DFT results

When rhombohedral BiI3 is calculated with revPBE (remark: it relaxed far from the starting structure), the computed band gap Eg is 2.58 eV. Experimentally, it has a band gap of 1.69 eV (optical absorption). We ran r2SCAN meta-GGA on BaSnS2 [P21/c] and found that its computed band gap Eg is 1.99 eV. In the lab, it shows a band gap of 2.4 eV (monoclinic). We ran B3LYP on Dy2S3 [Pnma] (structure from r2SCAN relaxation) (remark: 4f levels left out) and found that its computed band gap Eg is 1.98 eV. As measured, it has a band gap of 1.77 eV (orthorhombic). We ran CAM-B3LYP on MgAl2O4 spinel [Fd-3m] (structure from r2SCAN relaxation) and found that its computed band gap Eg is 10.57 eV. We ran revPBE on CaCl2-type CaBr2 and found that its computed band gap Eg is 4.57 eV. When orthorhombic CsPbBr3 [Pnma] (on the r2SCAN+rVV10 structure) is calculated with LC-ωPBE, the computed band gap Eg is 6.86 eV. When KSb5S8 [Pc] (at the r2SCAN+rVV10 geometry) is calculated with HSE06 with spin-orbit coupling, the computed band gap Eg is 2.12 eV. Measurements on KSb5S8 (Pc) find an optical gap of 1.82 eV (crystalline). We ran QSGW on GaN (structure from r2SCAN relaxation) and found that its computed band gap Eg is 4.24 eV. Experiment gives it a band gap of 3.4 eV (hexagonal).